Simulation summary

With SevenNet-0 (machine-learned potential), we obtain for Cu5Ge (Cmmm) a volume per atom of 12.5 A^3/atom.
Calculations on Y2Sc4In2PN (I4/mmm) with LDA yield a volume per atom of 20.7 A^3/atom.
With HSE06, we obtain for CaPt2GaSi (I4mm) a volume per atom of 17.8 A^3/atom.
With r2SCAN, we obtain for TaNi5 (P-62m) a volume per atom of 11.5 A^3/atom.
With HSE06, we obtain for Ti6AlSiC4 (P-6m2) a volume per atom of 12.2 A^3/atom.
Calculations on LaAuTe2 (Pnnm) with HSE06 yield a volume per atom of 35.1 A^3/atom.
Calculations on In2Ga2N3As (Pm) with HSE06 yield a volume per atom of 15.8 A^3/atom.
With r2SCAN-L, we obtain for ordered Hf0.75Ti0.25P (P3m1) (at a pressure of 2.5 GPa) a volume per atom of 17.1 A^3/atom.
With PBEsol, we obtain for La2Si2O7 (C2/m) a volume per atom of 14.5 A^3/atom. In the lab, La2Si2O7 (P-1) shows a volume of 13.17 Å³/atom (diffraction).
Calculations on TiCrN2 (P4/mmm) with MACE-MPA-0 (machine-learned potential) yield a volume per atom of 8.8 A^3/atom.
Calculations on Fr2AuCl5 (P4/mmm) with r2SCAN (remark: doubtful: it relaxed to a cell whose proportions differ from the given one's by over 8%) yield a volume per atom of 36.9 A^3/atom.
Calculations on ordered CoGa0.5Al0.5 (P4/mmm) with r2SCAN yield a volume per atom of 11.4 A^3/atom.